{"compound": "PdP2O6", "space_group": "Pmna", "method": "DFT-r2SCAN", "enthalpy of formation [eV per atom]": -1.9}
{"compound": "PbInNb", "space_group": "Cmcm", "method": "r2SCAN+SOC", "enthalpy of formation [eV per atom]": 0.2}
{"compound": "K2ZnSnSeTe3", "space_group": "Cm", "method": "DFT-PBEsol", "enthalpy of formation [eV per atom]": -0.6}
{"compound": "ZrZn7", "space_group": "Fm-3m", "method": "PET-MAD-S 1.6 (machine-learned potential)", "enthalpy of formation [eV per atom]": 0.0}
{"compound": "Mg3ZnO4", "space_group": "P4/mmm", "method": "LAK", "enthalpy of formation [eV per atom]": -2.7}
{"compound": "GaCuAgIr", "space_group": "F-43m", "method": "PET-OMAD-S (machine-learned potential)", "enthalpy of formation [eV per atom]": -0.1}
{"compound": "Ca2AuSi", "space_group": "Fm-3m", "method": "RPA@r2SCAN", "enthalpy of formation [eV per atom]": -0.5}
{"compound": "RhHf", "space_group": "Pmma", "method": "r2SCAN+SOC", "remark": "doubtful: it includes the strain energy of another functional's geometry", "enthalpy of formation [eV per atom]": -0.9, "observed": "RhHf (Pm-3m): formation enthalpy = -191.6 kJ/mol (experimental value quoted from Topor and Kleppa)"}
{"compound": "ordered Al2Se2.5S0.5", "space_group": "P1", "method": "PET-OMAD-S+D3(BJ) (machine-learned potential)", "enthalpy of formation [eV per atom]": -0.8}
{"compound": "Ta2RuAl3", "space_group": "P63/mmc", "method": "MS1", "remark": "doubtful: it includes the strain energy of another functional's geometry", "enthalpy of formation [eV per atom]": -0.4}
{"compound": "AgYBaSTe2", "space_group": "Cmcm", "method": "optB86b-vdW", "remark": "doubtful: it includes the strain energy of another functional's geometry", "enthalpy of formation [eV per atom]": -1.5}
{"compound": "Al3CuLa2CaGe2", "space_group": "Amm2", "method": "DFT-PBEsol", "enthalpy of formation [eV per atom]": -0.6}
{"compound": "AlIn2Y3", "space_group": "P4/mmm", "method": "DFT-HSE06", "enthalpy of formation [eV per atom]": -0.6}
{"compound": "ordered HgS0.25Se0.5Te0.25", "space_group": "I-42m", "method": "WC", "remark": "doubtful: it includes the strain energy of another functional's geometry", "enthalpy of formation [eV per atom]": -0.2}
{"compound": "ordered TaAs0.4P0.6", "space_group": "P-6m2", "method": "N12", "enthalpy of formation [eV per atom]": -1.0}
{"compound": "Mo5Ti2Ta", "space_group": "I4/mmm", "method": "rMS-RPBEl", "enthalpy of formation [eV per atom]": -0.1}